With DFT-r2SCAN, we obtain for SrRhAg2F8 (I-4m2) (at 8 GPa) an average volume per atom of 12.6 A^3/atom. Calculations on TaPd$_2$Au (#166) with PET-MAD-S 1.6 (machine-learned potential) yield an average volume per atom of 16.4 A^3/atom. Calculations on W$_2$Nb$_2$C$_3$ (#12) with RPA@r2SCAN yield a heat of formation of -0.27 eV per atom. Calculations on SnWO$_5$ (#5) with MACE-MPA-0 (machine-learned potential) yield a B$_0$ of 120 GPa. With AM05+U, we obtain for cubic barium nickel trioxide (using the SrNiO$_3$ cell parameters) (remark: doubtful) a net magnetization of 0.00 μ_B/atom. With DFT-r2SCAN, we obtain for La4Zn4Mg3In (Pm) (on the lattice of La4Zn4Al3In) a ⟨d$_{NN}$⟩ of 2.811 Å and a first-shell ⟨d⟩ at the Mg site of 3.101 Å. With DFT-PBEsol, we obtain for Ti5WCo4 (P4/mmm) (at 2.5 GPa) a DOS within ~0.2 eV of E$_F$ of 1.012 states/eV per atom. With SevenNet-0 (machine-learned potential), we obtain for Ag$_2$Zn$_5$Al (#55) an average volume per atom of 15.7 A^3/atom. Calculations on BaSrAl$_4$S$_4$Se$_4$ (#21) with mBJ yield a theoretical E$_g$ of 4.44 eV. With DFT-PBEsol, we obtain for CuAg$_3$Au$_3$In$_3$ (#156) a heat of formation of -0.06 eV per atom. Calculations on Nb$_3$WS$_6$ (#146) with PET-OMat-S (machine-learned potential) yield a heat of formation of -0.82 eV per atom. Calculations on Fe5Cu2Ni (R-3m) with DFT-PBEsol yield an average volume per atom of 11.3 A^3/atom. Calculations on Pd7PbP2 (I4/mmm) with DFT-r2SCAN yield a cell parameter a of 4.000 Å, a cell parameter along the c axis of 19.93 Å, a density of 10.56 g cm⁻³, a ⟨d$_{NN}$⟩ of 2.499 Å, a min. Pb–1NN distance of 2.829 Å and a maximum distance from Pb to its first-shell neighbors of 2.959 Å. With AK13, we obtain for C$_9$H$_5$N (#2) (under biaxial strain of +1.5% in the (001) plane, other dimensions fixed) (remark: doubtful: a control may not isolate what it is meant to, or may not be quite as described) a hole eff. mass (directional harmonic avg.) of 6.288 m_0. With DFT-HSE06, we obtain for elemental bismuth-IV (ε_[001] = +1.5%, uniaxial) an average volume per atom of 31.7 A^3/atom. As measured, unstrained Bi (R-3m) has a volume of 35.07 Å³/atom (78 K, diffraction). Calculations on Cd$_2$AuZn$_3$ (#166) ((0001) biaxial strain, ε = -1%) with SevenNet-l3i5 (machine-learned potential) yield a strain energy of 0.496 meV per atom and a ⟨σ$_∥$⟩ (tension positive) of -0.436 GPa.